First-principles data

As measured, Sr2InSbO6 (P21/c) has an optical gap of 4.0 eV (roughly, leaving aside a weak absorption at lower energies, at room temperature, by diffuse reflectance, on a powder). The neutral Va_{O} defect (4-fold site) in monoclinic Sr2InSbO6 [C2/m] (30-atom cell) was studied in r2SCAN+D4, where its calculated widest gap near the Fermi level equals 1.855 eV and its calculated gap between filled and empty levels equals 1.855 eV.
Within hybrid DFT (HSE06), a neutral O vacancy (next to 1 V and 1 W) in VNbW2O10 [P4mm] (28-atom cell) is found to have a calculated widest gap near the Fermi level of 1.502 eV, a calculated gap between filled and empty levels of 0.922 eV, a net spin moment of the cell of 2 μB and a largest spin moment on one atom of 1.691 μB.